First-principles data

compound; symmetry; functional; volume [A^3/atom]; experiment
W; Im-3m; DFT (PBEsol); 15.7; volume 15.85 Å³/atom (298 K, diffraction)